Calculated properties

- PbSi7 in Amm2: WC average volume per atom 22 Å³/atom
- TaNi3 intermetallic in Pmmn, no. 59, uniaxial strain ε = +1% along [001]: SevenNet-0 (machine-learned potential) average volume per atom 12 Å³/atom [measured: unstrained TaNi3 (Pmmn): volume = 12.34 Å³/atom (diffraction)]
- CrZn3As2Cl2 in Cmm2: MACE-MPA-0 (machine-learned potential) average volume per atom 21 Å³/atom
- ordered MoSi0.5Ge1.5 in Pm, no. 6, pressure: 5 GPa: CHGNet 0.3.0 (machine-learned potential) average volume per atom 15 Å³/atom
- alpha-Sn in Fd-3m: r2SCAN+rVV10 average volume per atom 35 Å³/atom [measured: volume = 34.19 Å³/atom (diffraction)]
- CdHg4S4Te in R3m: DFT (PBEsol) average volume per atom 28 Å³/atom
- AgLaNb2O7 in I-4m2: PET-MAD-S 1.6 (machine-learned potential) average volume per atom 15 Å³/atom [measured: AgLaNb2O7 (I41/acd): volume = 14.63 Å³/atom (diffraction)]
- cesium palladium iodide (Cs2PdI6) in I4/mmm, no. 139, biaxial ε∥ = -1%, (001) plane: MACE-MPA-0 (machine-learned potential) average volume per atom 44 Å³/atom